Calculated properties

At the PBEsol level, SrCdCu4O6 (#25) ((001) plane strained biaxially by +1.2%) shows a N(E) within ~0.4 eV of E_F of 0.300 states/eV per atom, an energy relative to the unstrained structure of 2.396 meV atom⁻¹ and an average in-plane stress (σ_xx + σ_yy)/2 (tensile > 0) of 2.550 GPa.
At the LDA level, chromium monoselenide (#194) shows a N(E) within ~0.4 eV of E_F of 0.848 states/eV per atom, a spin polarisation of the electronic states near the Fermi level of 15.99 % and a largest local spin magnetic moment μ_spin of 2.934 μB. Measurements on CrSe (P63/mmc) find an ordered moment of 2.9 μB (powder, for Cr, in the basal plane, neutron diffraction).